Calculated properties

1. Bi3Sb3SeS2Te6, free-standing 2D crystal, in-plane strain: +0.8%, biaxial: LDA energy relative to the unstrained cell 0.921 meV/atom, mean in-plane stress, positive in tension 0.633 N/m
2. copper indium diselenide (CuInSe2), free-standing 2D crystal: PBE ionization potential 5.2 eV
3. Mo3HfO8 (Immm): BLYP net magnetic moment 0.5 μB per atom
4. AgCu2Sn (Pm), +3.6% uniaxial strain along [001], other dimensions held: PBE density of states within about 0.2 eV of the Fermi level 0.259 states/eV per atom, uniaxial stress, positive in tension 3.211 GPa
5. W3VSe4Te4 (P3m1): rVV10 volume 24 Å³ per atom
6. CaBa2As2 (Cmc21), biaxially strained by +3.6% in the (001) plane, cell otherwise fixed: HSE06@PBE computed band gap 1.7 eV
7. InAlN2 (P3m1), +0.75% uniaxial strain along [0001]: PBEsol mean transverse strain -0.189 %
8. CoO (I-4m2), +2.4% shear strain between [110] and [001]: PBE computed band gap 0.0 eV
9. SnZrSr2O6 (I4/m): BLYP volume 15 Å³ per atom
10. YScO3 (P3m1): PBE formation energy -3.5 eV per atom
11. AgAl (P3m1): PET-OMat-S (machine-learned potential) volume 17 Å³ per atom [experimental value: AgAl (R-3m): volume 17.18 Å³/atom (diffraction)]
12. Ge3SiO8 (R-3), +1.2% biaxial strain in the (0001) plane: rigid-ion Morse (force field) volume 9 Å³ per atom
13. NiCoGeSi (Pmn21): r2SCAN density of states within about 0.2 eV of the Fermi level 0.359 states/eV per atom
14. BiInCu6 (Pmm2), +3% (001) biaxial strain: LDA volume 14 Å³ per atom
15. Fe2CoPdNi4 (Pmmm): PBEsol density of states within about 0.2 eV of the Fermi level 0.682 states/eV per atom, spin polarisation near the Fermi level -56.82 %, largest spin moment on one atom 2.838 μB
16. CuW (P4/mmm), biaxially strained by -3% in the (001) plane, cell otherwise fixed: PBEsol lowest optical phonon at the zone centre (negative if imaginary) 169.3 cm⁻¹
17. GaB5N3P3 (P3m1): LDA computed band gap 0.0 eV
18. GaNiLa2Sb4 (P-4m2): PBE formation energy -0.7 eV per atom
19. post-perovskite MgGeO3 (Cmcm): PBE0@PBE computed smallest direct gap 5.245 eV [experimental value: MgGeO3 (Pbca): optical gap 5.68 eV (polycrystal, 295 K, diffuse reflectance)]
20. scandium nitride (ScN) (P63mc), lattice fixed to that of GaN: PBE elastic constant C11 335.5 GPa, elastic constant C12 289.9 GPa, elastic constant C13 298.4 GPa, elastic constant C33 248.6 GPa, elastic constant C44 32.27 GPa
21. SnSi3O8 (P3): r2SCAN (remark: doubtful) hole mass (harmonic mean over directions) 2.408 m_e
22. ordered Mg0.4Hg0.2Zn0.4Te (R3m), R3m-ordered, unlike-pair fraction 25%: vdW-DF-C09 computed band gap 0.6 eV
23. Sn2PbBaO6 (P4/mmm): LDA+U mean electron effective mass 0.23 electron masses
24. Al3PAsBi (Imm2): LDA computed smallest direct gap 0.805 eV
25. ordered Hg0.5Zn0.5S0.75Se0.25 (P3m1): WC formation energy -0.4 eV per atom
26. niobium arsenide (NbAs) (I41md), +1.2% (001) biaxial strain: CHGNet 0.3.0 (machine-learned potential) volume 18 Å³ per atom [experimental value: unstrained NbAs (I41md): volume 17.39 Å³/atom (diffraction)]
27. Cu2ZrP2 (P-3m1), +1.6% biaxial strain in the (0001) plane: MACE-MPA-0 (machine-learned potential) energy relative to the unstrained cell 5.954 meV/atom, mean in-plane stress, positive in tension 3.752 GPa
28. VZrCN (P4/mmm), lattice fixed to that of ZrNbCN: PBEsol elastic constant C12 101.0 GPa, elastic constant C13 77.47 GPa, elastic constant C33 331.2 GPa, elastic constant C44 134.1 GPa, Poisson's ratio (Hill average) 0.187, longitudinal speed of sound in a polycrystal 7.831 km/s
29. AlSc3O6 (R3): PBE formation energy -3.3 eV per atom
30. boron phosphide (BP) (R-3m): rVV10 computed smallest direct gap 2.518 eV [experimental value: BP (F-43m): smallest direct gap 4.25 eV (film, photo- and electroreflectance)]
31. SbNbTe4 (P-6m2), [1-100] axis strained uniaxially by +2.4%: PBE+D3(BJ) volume 28 Å³ per atom
32. tantalum disilicide (TaSi2) (Fm-3m): PBEsol formation energy 0.4 eV per atom [experimental value: TaSi2 (P6222): formation enthalpy -117 kJ/mol (298 K)]